First-principles data

HSE06@PBE gives Ge1 N4 Si2 (#11) (+1% biaxial strain in the (001) plane) a computed band gap of 5.31 eV.
PBE gives ZrTi3Si8 (C222) (+0.5% biaxial strain in the (001) plane) a computed band gap of 0.00 eV.
PBE gives ordered In₀.₇₅Al₀.₂₅P (#160) a computed band gap of 0.83 eV. Measurements on In0.75Al0.25P (alloy, P63mc) find a band gap of 2.05 eV (nanostructure, 300 K, cathodoluminescence).
GW (G₀W₀@PBE) predicts that Cl1 Tl1 (#225) (+1.5% uniaxial strain along [001]) has a computed band gap of 3.98 eV. In the lab, unstrained Cl1 Tl1 (cubic, Pm-3m) shows a band gap of 3.2 eV.
HSE06@PBE predicts that Mo3 S4 Se4 W1 (#6) (-3% biaxial strain in the (001) plane) has a computed band gap of 1.31 eV.
HSE06 gives O6 Ru1 Sr2 Ti1 (#87) (on the lattice of Sr2HfRuO6) a computed band gap of 0.00 eV.
LDA gives Ga3AlO6 (Cm) (-1% uniaxial strain along [010]) a computed band gap of 2.67 eV. Measurements on Al0.5Ga1.5O3 (alloy, monoclinic beta, C2/m) find a band gap of 5.15 eV (film, XPS energy loss onset).
r2SCAN gives Ba3 Co4 O12 Sr1 (#6) (no spin) a computed band gap of 0.00 eV.
LAK gives Cs2 I3 Na1 (#164) a computed band gap of 4.03 eV.
GW (G₀W₀@PBE) gives Al1 As3 Ga1 In2 Sb1 (#25) a computed band gap of 0.74 eV.
HSE06 gives Al1 Au1 Cl1 P1 (#160) a computed band gap of 0.00 eV.
HSE03 gives CrTe2 (Pa-3) (no spin) a computed band gap of 0.00 eV.
r2SCAN predicts that Ni3 Ru1 Si4 (#6) (+1% biaxial strain in the (001) plane, other dimensions held) has a computed band gap of 0.00 eV.
PBEsol+D3(BJ) gives a sheet of CdBr2 a computed band gap of 3.35 eV.
LDA predicts that anatase-type ZrO₂ (#141) (+1% uniaxial strain along [001], other dimensions held) has a computed band gap of 3.88 eV. In experiments on unstrained ZrO2 (P21/c), the band gap is 5.5 eV.
HSE06@PBE predicts that rhombohedral KNbO₃ (#160) (+1% uniaxial strain along [11-20]) has a computed band gap of 3.93 eV.
PBEsol predicts that Ba2 Hf1 O6 Zr1 (#123) (at 1.5 GPa) has a computed band gap of 3.30 eV.
GLLB-SC gives Al2 Ga1 In1 O6 (#146) (+2.25% shear strain between [1-100] and [0001]) a computed band gap of 5.67 eV.
WC gives Al1 N1 (#194) a computed band gap of 4.97 eV. In experiments on Al1 N1 (2H, P63mc), the band gap is 6.2 eV (direct).
LDA gives Hf1 S4 V1 (#187) (+1.6% biaxial strain in the (0001) plane) a computed band gap of 0.00 eV.
PBE+D3(BJ) predicts that Au1 Cd1 (#194) has a computed band gap of 0.00 eV.
B3LYP gives SC16 GaAs (remark: doubtful: the run may have ended in a false, metastable or unconverged electronic or spin state) a computed band gap of 0.58 eV. In experiments on GaAs (phase not stated), the band gap is 1.5 eV (onset of fitted square-root DOS curve after zero-loss subtraction, EELS).
PBEsol predicts that Ga2 In1 P3 (#156) (-2.25% biaxial strain in the (0001) plane, other dimensions held) has a computed band gap of 1.09 eV.
PBE0@PBE gives Mg2AlTaO6 (Fm-3m) a computed band gap of 3.88 eV.